Crystal & Space group & Case & Functional & Volume [Å³/atom] & observed \\
\hline
Gd$_{2}$Ca$_{7}$O$_{10}$ & R$\bar{3}$m, No. 166 & - & r2SCAN & 15 & - \\
CoF3 & C2221 & - & r2SCANh & 11 & CoF3 (R-3c): volume 12.09 Å³/atom (diffraction) \\
BaGd2F8 & C2/m & - & r2SCAN & 15 & - \\
PaLuSr$_{2}$O$_{6}$ & P2$_{1}$/c, No. 14 & - & r2SCAN & 15 & - \\
La5Mg & P-62m & - & r2SCAN & 35 & - \\
FeLaCs$_{8}$ & P$\bar{3}$m1, No. 164 & - & r2SCAN & 86 & - \\
Ti$_{2}$ThN$_{4}$ & Pmmn, No. 59 & - & r2SCAN & 13 & - \\
Ca$_{2}$MgSi$_{2}$O$_{7}$ (dicalcium magnesium disilicate) & P2$_{1}$/c, No. 14 & - & r2SCAN & 12 & Ca2MgSi2O7 (P-421m): volume 12.81 Å³/atom (diffraction) \\
MgAl2O3(TeO3) & R-3 & - & r2SCAN+rVV10 & 11 & - \\
CoPb$_{2}$TeO$_{6}$ & R$\bar{3}$, No. 148 & - & r2SCAN+U & 13 & CoPb2TeO6 (Fm-3m): volume 12.82 Å³/atom (diffraction) \\
NaRuF4 & Fdd2 & - & r2SCAN & 13 & - \\
SnCoKO$_{4}$ & P2$_{1}$/m, No. 11 & - & r2SCAN+U & 14 & - \\
MnReB & Pnma, No. 62 & ISPIN = 1 & PBE & 10 & - \\
SnRh$_{2}$Sm & Fm$\bar{3}$m, No. 225 & - & PBE & 19 & - \\
BiSbO$_{3}$ & F$\bar{4}$3m, No. 216 & - & PBE & 19 & - \\
WOCl$_{2}$ (tungsten(IV) oxydichloride) & I4$_{1}$/amd, No. 141 & - & r2SCAN & 24 & - \\